Benchmark for cubic CsO4Cl

Lattice constant a: calculated: DFT (PBE) 8.083 Å; DFT (r2SCAN) 7.865 Å; hybrid DFT (HSE06) 7.994 Å | experiment: 7.97 Å (cubic, high-temperature phase, above 220 C)
Volume: calculated: PET-OMat-S+D3(BJ) (machine-learned potential) 20.9 Å³/atom; DFT (PBEsol) 20.17 Å³/atom; hybrid DFT (HSE06) 21.29 Å³/atom; DFT (PBE) 22.01 Å³/atom; DFT (LDA) 18.05 Å³/atom; SevenNet-l3i5 (machine-learned potential) 21.96 Å³/atom; PBE+D3(BJ) 20.89 Å³/atom; PBEsol+D3(BJ) 18.77 Å³/atom; PET-OMat-S (machine-learned potential) 22.07 Å³/atom; r²SCAN-L 19.97 Å³/atom; MACE-MPA-0+D3(BJ) (machine-learned potential) 21.05 Å³/atom; PET-MAD-S 1.6 (machine-learned potential) 20.16 Å³/atom; DFT (r2SCAN) 20.5 Å³/atom; PW91 20.86 Å³/atom | experiment: 21.01 Å³/atom (diffraction)